Computed values

When Ni$_2$Pd$_3$PtSi$_3$ [Amm2] (+2% uniaxial strain parallel to [001]) is calculated with PET-OMAD-S (machine-learned potential), the cell volume per atom is 13 Å^3/atom.

When PbHfO2S [P4/mmm] is calculated with SevenNet-0 (machine-learned potential), the cell volume per atom is 17 Å^3/atom.

We ran PBEsol on a freestanding sheet of PtHfS$_2$Te$_2$ (uniaxial strain of +3% in the sheet plane, transverse to the shortest primitive vector, no Poisson relaxation) (remark: doubtful: the gap is so narrow that the bands may be crossed or inverted) and found that its computed smallest valence-to-conduction band gap at the same k-point is 0.504 eV.

When Pb$_4$SnSi [P3m1] is calculated with AM05 (remark: doubtful: it includes the strain energy of another functional's geometry), the E$_{form}$ is 0.3 eV per atom.

When KCuH2O2 [C2] (at 5 GPa) is calculated with PBEsol, the cell volume per atom is 11 Å^3/atom.

We ran PBE+D3 on BiCdO$_2$Cl [P2$_1$/m] (-1% uniaxial strain parallel to [001]) and found that its electron effective mass is 0.66 m0.

When GaBNSb [P3m1] is calculated with MACE-MPA-0 (machine-learned potential), the lowest optical phonon frequency at Γ (imaginary shown as negative) is 74.02 cm^-1.

We ran PBE on VCuAsO$_6$ [Cc] and found that its magnetization M is 0.1 μB/atom.

When MoZrC$_2$ [R$\bar{3}$m] is calculated with LDA, the cell volume per atom is 11 Å^3/atom.

We ran rVV10 on InB$_2$P$_3$ [Fmm2] and found that its cell volume per atom is 20 Å^3/atom.

We ran PET-MAD-S 1.6 (machine-learned potential) on GeHfO$_3$ [I4/m] (at 0.5 gigapascals) and found that its cell volume per atom is 16 Å^3/atom.

When TiLaO$_3$ [P3m1] is calculated with WC, the density of states N(E) averaged over approximately E$_F$ ± 0.2 eV is 0.500 states/eV per atom, the spin polarization near the Fermi level is 93.25 % and the largest single-site spin moment (m$_{max}$) is 0.767 μ_B. In experiments on TiLaO3 (orthorhombically distorted perovskite, Pnma), the ordered moment is 0.46 μB (for Ti, neutron scattering).

We ran PBE+D4 on CuCl2 [P4/mmm] and found that its cell volume per atom is 25 Å^3/atom. Measurements on CuCl2 (C2/m) find a volume of 21.92 Å³/atom (diffraction).

When Al$_3$In$_3$N$_5$P [P3m1] ((0001)-plane biaxial strain: +2.4%) is calculated with r2SCAN, the lattice parameter along the a axis is 3.462 Å, the unit-cell edge length c is 16.88 Å, the ρ is 4.990 g/cm³, the mean nearest-neighbour (NN) spacing is 2.017 Å, the shortest P–neighbor distance in the first coordination shell is 2.418 Å and the maximum first-shell P–neighbour separation r$_{max}$ is 2.556 Å.

We ran PBE on a freestanding sheet of SnTaTe$_4$ (remark: doubtful) and found that its density of states N(E) averaged over approximately E$_F$ ± 0.2 eV is 0.383 states/eV per atom.

When bcc In is calculated with AM05+SOC, the computed bandgap is 0.0 eV. Measurements on In (I4/mmm) find a band gap of 0 eV (a metal, no gap).

We ran LDA on AlGaN$_2$ [P3m1] (-1.5% uniaxial strain parallel to [11$\bar{2}$0]) and found that its static dielectric constant κ is 9.

When GeSi5C6 [P31m] (+1% biaxial strain in the (10-10) plane) is calculated with PET-OMat-S (machine-learned potential), the cell volume per atom is 11 Å^3/atom.

We ran WC on Co$_2$PdB [Pnma] and found that its density of states N(E) averaged over approximately E$_F$ ± 0.4 eV is 0.945 states/eV per atom, its spin polarization near the Fermi level is -59.97 % and its largest single-site spin moment (m$_{max}$) is 1.266 μ_B.

We ran PET-OMAD-S (machine-learned potential) on CdMgAsCl [P$\bar{6}$m2] and found that its modulus of rigidity (Hill average) is 15.74 GPa, its modulus of elasticity (Hill average) is 42.68 GPa, its elastic modulus C$_{11}$ is 71.16 GPa, its elastic modulus C$_{12}$ is 52.68 GPa, its elastic modulus C$_{13}$ is 23.38 GPa and its elastic modulus C$_{33}$ is 103.6 GPa.

We ran r2SCAN on FeNi [R$\bar{3}$m] and found that its magnetization M is 1.7 μB/atom. In the lab, Fe0.5Ni0.5 (alloy, Fm-3m) shows a saturation moment per atom of 1.69 μB (experimental value quoted from Swartzendruber et al.).

We ran PBE on YLuSe₂F₂ [R3̄m] (remark: without LO-TO splitting) and found that its highest phonon wavenumber at q = 0 (without LO–TO splitting) is 414 cm^-1.

When CsCl-type RuTi is calculated with PBE, the elastic modulus C$_{44}$ is 89.78 GPa, the Voigt-Reuss-Hill Poisson ratio ν$_{VRH}$ is 0.281, the polycrystalline longitudinal sound velocity is 6.597 km/s, the transverse sound velocity v$_t$ of the polycrystalline aggregate is 3.638 km/s and the Debye characteristic temperature from elastic data is 492.8 K.

When Ge$_3$Si$_3$N$_8$ [C2] ((100)-plane biaxial strain: +1.5%) is calculated with PET-OMAD-S (machine-learned potential), the cell volume per atom is 11 Å^3/atom.

We ran PBEsol on Mn2IrCo [C2/m] (remark: not the ground state) and found that its density of states N(E) averaged over approximately E$_F$ ± 0.2 eV is 1.478 states/eV per atom, its mean Fermi velocity ⟨v$_F$⟩ is 2.760 10⁵ m/s, its spin polarization near the Fermi level is -8.79 % and its largest single-site spin moment (m$_{max}$) is 0.447 μ_B.

When scheelite-type MoBaO$_4$ [I4$_1$/a] is calculated with WC, the computed smallest valence-to-conduction band gap at the same k-point is 3.864 eV. As measured, it has a band gap of 4.43 eV (Urbach fit of absorption edge).

We ran PBE+SOC on orthorhombic perovskite TiBaO$_3$ and found that its cell volume per atom is 13 Å^3/atom. Measurements on it find a volume of 12.87 Å³/atom (diffraction).

We ran MACE-MPA-0 (machine-learned potential) on GaSc$_6$YN$_8$ [Pmm2] (remark: without LO-TO splitting) and found that its highest phonon wavenumber at q = 0 (without LO–TO splitting) is 615 cm^-1.

When TaW$_2$GeSi$_5$ [Cm] is calculated with MACE-MPA-0 (machine-learned potential), the modulus of rigidity (Hill average) is 160.3 GPa, the modulus of elasticity (Hill average) is 394.6 GPa, the Voigt-Reuss-Hill Poisson ratio ν$_{VRH}$ is 0.231, the polycrystalline longitudinal sound velocity is 6.769 km/s, the transverse sound velocity v$_t$ of the polycrystalline aggregate is 4.005 km/s and the Debye characteristic temperature from elastic data is 547.2 K.

When MgCoNi2C [P4/mmm] (+3% shear strain between [100] and [001]) is calculated with LDA, the DOS at the Fermi level is 0.700 states/eV per atom, the elastic strain energy is 2.425 meV atom⁻¹ and the shear stress component is 2.407 GPa.

When MoSi2-type AlAu2 [I4/mmm] is calculated with PBEsol, the cell volume per atom is 16 Å^3/atom.

We ran rev-vdW-DF2 on SnGeN$_2$ [P$\bar{6}$m2] (using the ZnGeN$_2$ cell parameters) and found that its density of states N(E) averaged over approximately E$_F$ ± 0.2 eV is 0.465 states/eV per atom.